Simulation summary

NiFe in Cmmm by PBE → average DOS within approximately ±0.2 eV of the Fermi level 0.789 states/eV per atom, spin polarisation near the Fermi level -60.77 %, maximum spin magnetic moment on a single atom 2.694 μ_B [expt.: Fe0.5Ni0.5 (alloy, Fm-3m): ordered moment = 2.54 μB (single crystal, for Fe, 300 K, disordered, neutron scattering)]
TaNbC in P3m1 by WC → average DOS within approximately ±0.4 eV of the Fermi level 0.375 states/eV per atom
L12 ZrIr3 in Pm-3m, (111) surface plane, 6.9 Å film by PBE → work function φ 4.82 eV
Pb2CdS2Se in P3m1, neutral antisite Se on the S sublattice (Se_S) (next to 3 Cd and 3 Pb), 24-atom cell by PBE → average displacement of first-nearest-neighbor atoms away from the defect site 0.048 angstrom, largest atomic shift in the host crystal 0.067 angstrom
Sn3N4 in I-43d by r²SCAN → compression modulus 92 GPa [expt.: Sn3N4 (γ, spinel, Fd-3m): bulk modulus = 149 GPa (equation of state)]
NiMoP2 in P6_3/mmc, (10-10) surface plane, 11.6 Å film by r²SCAN → calculated VBM–CBM gap 0.00 eV
AgPd2AuSn2 in P-3m1, (10-10) surface, 12.1 Å film by r²SCAN (remark: doubtful: the cells may differ in a second way, such as a distortion that only some of them made, so their differences needn't come from the stated change) → average DOS within approximately ±0.2 eV of the Fermi level 0.377 states/eV per atom
GeTe in Pnma, (001) surface plane, 6.4 Å film by PBEsol → ionization potential (IP) 4.87 eV
GaAl3PAs3 in Cm, (010) surface, 10.0 Å film by HSE06@PBE → calculated VBM–CBM gap 1.51 eV
MgZn2O3 in P2_1 by HSE06@PBE → calculated largest eigenvalue gap in the neighborhood of the Fermi level 3.316 eV, calculated HOMO-LUMO gap 3.316 eV [expt.: MgZn2O3 (alloy, P63mc): band gap = 3.99 eV (film, optical transmission)]
Ga2Te3 in Cc, (010) surface plane, 19.3 Å film by PBE+D3 (remark: doubtful: it includes the strain energy of another functional's geometry) → specific surface energy 0.46 J m⁻²
TaSe2, Sb substituting for Ta in a sheet, 14.3% Sb by PBEsol → work function φ 5.43 eV
ZrTaC2 in R-3m, substitutional Hf impurity at the Ta site (Hf_Ta), 1 in 7 by PBEsol → a-axis lattice constant 3.220 angstrom, cell length c 15.85 angstrom, mean distance between the dopant and its 6 nearest neighbours 2.274 angstrom, relative change in mean atomic volume 0.791 %
MgScIn5HfO12 in C2 by PBE → me* 0.32 m₀
ZrCuSiAs in P4/nmm, substitutional Ni impurity at the Si site (Ni_Si), 25% Ni by r²SCAN → average DOS within approximately ±0.4 eV of the Fermi level 0.316 states/eV per atom
Li3Ga2 in R-3m, (0001) surface plane, 18.4 Å film by PBEsol → specific surface energy 1.90 J m⁻²
NiNbO4 in P2/c, (001) surface plane, 9.9 Å film by PBEsol → specific surface energy 1.09 J m⁻²
cubic Laves phase NbCr2, neutral vacant Cr site (Va_Cr), 24-atom cell, Cr-rich by PBE → ΔEf 2.63 eV
K2Te in Fm-3m by PBE → formation energy from the elements -1.03 eV atom⁻¹
GaAlO3 in Cc, (010) surface plane, 11.2 Å film by PBE → ionization potential (IP) 7.01 eV
GeSSe, neutral Ge vacancy in a sheet, under -1% of biaxial strain in its plane, 36-atom cell by PBEsol (remark: doubtful) → work function φ 5.31 eV
Mg14AlBi in P-6m2, neutral vacant Mg site (Va_Mg) (next to 2 Al and 10 Mg), 32-atom cell, from the pure elements by PBE+D3(BJ) (remark: doubtful: it includes the strain energy of another functional's geometry) → ΔEf 0.97 eV
ordered Hf0.75Zr0.25SSe in P3m1, two-dimensional crystal, 1 layer by PBE+D3(BJ) → energy of cleavage 0.43 J m⁻²
TiGeSi in C2/c, (001) surface plane, 4.3 Å film by PBEsol → specific surface energy 1.79 J m⁻²
Ni3Fe in Pmmn by EAM (force field) → cell volume per atom 10.5 Å^3/atom [expt.: Ni3Fe (Pm-3m): volume = 11.14 Å³/atom (diffraction)]
Al4GeO8 in C2/m, (001) surface plane, 22.7 Å film by PBE → calculated minimum direct band gap 2.051 eV
ordered Mg0.25Cd0.5Zn0.25O in Amm2 by PBE → compression modulus 98 GPa
ordered Al0.5Ga0.5Se, two-dimensional crystal by LDA (remark: doubtful) → ionization potential (IP) 6.00 eV
Ce2IrFeSi2 in P-4m2 by PBEsol → calculated VBM–CBM gap 0.00 eV
ordered Mg0.5Zn0.5SiO3 in R3, substitutional Ga impurity at the Si site (Ga_Si) (site 2 of 2), 7.14% Ga by PBE → a-axis lattice constant 4.818 angstrom, cell length c 13.86 angstrom, mean distance between the dopant and its 6 nearest neighbours 1.988 angstrom, relative change in mean atomic volume 1.007 %
TlVO3 in Pbcm, (010) surface, 16.4 Å film by r2SCANh → CBM depth below vacuum 4.01 eV
orthorhombic MnP in Pnma, (001) surface plane, 8.8 Å film by CHGNet 0.3.0 (machine-learned potential) → specific surface energy 0.92 J m⁻²